Computed values

DFT (PBEsol) predicts that MgCdS₂ (space group P3m1) (uniaxial strain ∥ [0001]: +3%, transverse dimensions constant) has a mean nearest-neighbour distance of 2.497 Å, a shortest Mg–X distance (X in the first shell) of 2.482 Å and a maximum distance from Mg to its first-shell neighbors of 2.488 Å.

DFT (PBEsol) predicts that ZnSiN₂ (space group P3m1) (at 3 gigapascals) has an average electron effective mass of 0.24 m_0.

When LiPtAl2 (Fm-3m) is measured, a = 5.991 Å (diffraction). DFT (PBEsol) predicts that LiPtAl₂ (space group Fm3̄m) has a unit-cell edge length a of 6.037 Å, a ρ of 7.728 g cm⁻³ and a mean nearest-neighbour distance of 2.614 Å.

LDA (VWN) gives rocksalt SrTe a hole conductivity effective mass (directional harmonic mean) of 0.322 m_0.